Simulation summary

According to r2SCAN+rVV10, ordered Ba₀.₅Sr₂.₅NiO₄ [C2] has a volume of 15.7 Å^3/atom.

According to MACE-MPA-0 (machine-learned potential), Na2CdGeSe4 [I-42m] has a volume of 25.3 Å^3/atom.

According to MS-B86bl, In2AlP2Sb [P3m1] has a volume of 27.1 Å^3/atom.

According to MACE-MPA-0 (machine-learned potential), TiWZn₄ [P4/mmm] (remark: doubtful: it relaxed to a cell whose proportions differ from the given one's by over 8%) has a volume of 14.5 Å^3/atom.

At the SOGGA level, Mg3HgO4 [P4/nmm] shows a volume of 11.0 Å^3/atom.

At the CHGNet 0.3.0 (machine-learned potential) level, Na₂GeN₂ [I4/mmm] (under biaxial strain of -1.5% in the (100) plane) shows a volume of 15.4 Å^3/atom.

According to DFT (PBEsol), PbGe₇ [Pmm2] has a volume of 24.8 Å^3/atom.

At the DFT (PBEsol) level, Pd₃Sn [Pmmn] shows a volume of 15.7 Å^3/atom. As measured, Pd3Sn (Pm-3m) has a volume of 15.61 Å³/atom (diffraction).

According to HSE12s, TiNi₆Si₄ [P6̄m2] has a volume of 11.5 Å^3/atom.

According to SevenNet-l3i5 (machine-learned potential), ordered Cd₀.₂₅Zn₀.₇₅Te [R3m] (+1.5% axial strain in the [112̄0] direction) has a volume of 31.4 Å^3/atom.

At the PBEsol+U level, RuFeP4 [P2/m] shows a volume of 13.3 Å^3/atom.

At the rev-vdW-DF2 level, Ti2SnS2Se4 [P3m1] shows a volume of 22.7 Å^3/atom.